{"compound": "intermetallic ZrNi6Al", "space_group": "P4/mmm, no. 123", "method": "PBEsol", "density of electronic states g(E) within roughly 0.4 eV on either side of the Fermi level [states/eV per atom]": 0.770}
{"compound": "Ba3NiS4", "space_group": "R-3c", "method": "SCAN+rVV10", "total magnetic moment per atom [μB/atom]": 0.25}
{"compound": "NbW4CN4", "space_group": "P3m1, no. 156", "system": "arsenic substituting for nitrogen (site 2 of 4), 1 out of 16", "method": "r2SCAN", "density of electronic states g(E) within roughly 0.4 eV on either side of the Fermi level [states/eV per atom]": 0.284}
{"compound": "Ti2WNi", "space_group": "P4/mmm", "system": "(110) surface, 6.6 Å film", "method": "r2SCAN", "mean nearest-neighbour distance [angstrom]": 2.588, "vertical distance between the film's topmost and bottommost nuclei [angstrom]": 4.369, "shortest nearest-neighbor distance [angstrom]": 2.493}
{"compound": "tetragonal strontium titanate", "space_group": "I4/mcm, no. 140", "method": "MACE-MPA-0 (machine-learned potential)", "cell volume per atom [Å³/atom]": 12.2, "lab value": "volume 11.84 Å³/atom (diffraction)"}
{"compound": "double perovskite Ba2YSbO6", "space_group": "Fm-3m", "system": "Mo substituting for Sb, 1 in 4", "method": "r2SCAN", "remark": "doubtful: the run may have ended in a false, metastable or unconverged electronic or spin state", "energy of substitution [eV]": -0.97}
{"compound": "cesium potassium gold carbide CsK2Au3C6", "space_group": "C2/m, no. 12", "method": "HSE06", "enthalpy of formation [eV atom⁻¹]": 0.16}
{"compound": "CaCu2GeS4 (100) surface", "space_group": "I-42m, no. 121", "system": "14.5 Å slab", "method": "r2SCAN", "surface energy γ [J m⁻²]": 0.72}
{"compound": "Fe3O4", "space_group": "Amm2", "method": "HISS", "largest atomic spin magnetic moment [Bohr magnetons]": 4.041, "lab value": "Fe3O4 (Fd-3m): ordered moment 4 μB (powder, for Fe, 298 K, A (tetrahedral) site, room temperature uncertain)"}
{"compound": "intermetallic TiNb2WAl12", "space_group": "Cmm2, no. 35", "system": "neutral niobium-on-aluminum antisite (next to 8 Al, 3 Nb and 1 W), 48-atom supercell, elemental reference states", "method": "BEEF-vdW", "remark": "doubtful: it includes the strain energy of another functional's geometry", "formation enthalpy [eV]": 1.40}
{"compound": "beryllium zinc sulfide BeZnS2", "space_group": "I-42d, no. 122", "system": "neutral beryllium monovacancy, calculated in a cell of 32 atoms", "method": "TASK", "remark": "doubtful: the moment doesn't fit the electron count, so bands are partly filled on this k-mesh", "M_tot per cell [Bohr magnetons]": 0.503, "largest atomic spin magnetic moment [Bohr magnetons]": 0.057}
{"compound": "Rh4Pt5Zn", "space_group": "P4/mmm", "system": "(110) surface, 3.9 Å film", "method": "r²SCAN+SOC", "remark": "doubtful: it includes the strain energy of another functional's geometry", "surface energy γ [J m⁻²]": 2.21}
{"compound": "ZrMoS2Te2", "space_group": "P3m1, no. 156", "system": "niobium substituting for molybdenum, 1 out of 4", "method": "r²SCAN+rVV10", "unit-cell edge length a [angstrom]": 3.576, "cell length c [angstrom]": 13.10, "doped-site bond distance d_avg, averaged over the 6 nearest neighbours [angstrom]": 2.653, "lattice volume change on a per-atom basis [%]": 0.821}
{"compound": "AgGaSe2O8", "space_group": "C2/m, no. 12", "system": "neutral silver-on-gallium antisite, 48-atom supercell, elemental reference states", "method": "PBEsol", "formation enthalpy [eV]": 5.13}
{"compound": "ilmenite-type zinc metastannate", "space_group": "R-3, no. 148", "system": "iron substituting for zinc, 1 out of 8", "method": "r²SCAN+rVV10", "remark": "doubtful", "energy of substitution [eV]": 0.80}
{"compound": "Mg2STe", "space_group": "I-42d, no. 122", "system": "neutral sulfur self-interstitial, calculated in a cell of 32 atoms", "method": "HSE06", "maximum atomic displacement in the host lattice [angstrom]": 1.321}